DFT results

Ni (Fm-3m) / PBE / elastic stiffness constant C12 159.5 GPa / elastic stiffness constant C44 131.0 GPa / max. atomic spin moment m_s 0.717 μ_B [measured: C12 = 150 GPa (10 MHz pulse-echo), C44 = 124.2 GPa (single crystal, 298 K), ordered moment = 0.62 μB (for Ni, neutron scattering)]
fcc Co / PBEsol / elastic stiffness constant C12 195.3 GPa / elastic stiffness constant C44 168.6 GPa / max. atomic spin moment m_s 1.728 μ_B / Poisson's ratio (Voigt–Reuss–Hill average) 0.288 / longitudinal sound velocity v_l (polycrystalline) 6.551 km s⁻¹ / transverse wave speed c_T in a polycrystalline solid 3.573 km s⁻¹ [measured: C12 = 160 GPa (298 K), C44 = 92 GPa (298 K), Poisson's ratio = 0.337 (β (fcc), 298 K); Co (P63/mmc): longitudinal speed of sound = 5.73 km/s (298 K), transverse speed of sound = 3000 m/s; Co (cubic close-packed (fcc), nanocrystalline, Fm-3m): ordered moment = 1.8 μB (film, 21.6 nm, for Co, 300 K, SQUID magnetometry)]
ferrite (Fe) / LDA / elastic stiffness constant C12 190.0 GPa / elastic stiffness constant C44 133.2 GPa / max. atomic spin moment m_s 2.173 μ_B / Poisson's ratio (Voigt–Reuss–Hill average) 0.306 / longitudinal sound velocity v_l (polycrystalline) 6.639 km s⁻¹ / transverse wave speed c_T in a polycrystalline solid 3.508 km s⁻¹ [measured: C12 = 138.1 GPa (extrapolated to 0 K, ultrasonic), C44 = 116 GPa (bcc, 250 K), ordered moment = 2.18 μB (for Fe, spin moment, 3d plus 4s, neutron diffraction), Poisson's ratio = 0.3 (bcc), longitudinal speed of sound = 5.9 km/s (isotropic material), transverse speed of sound = 3240 m/s, or 3.24 km/s (298 K, Armco iron)]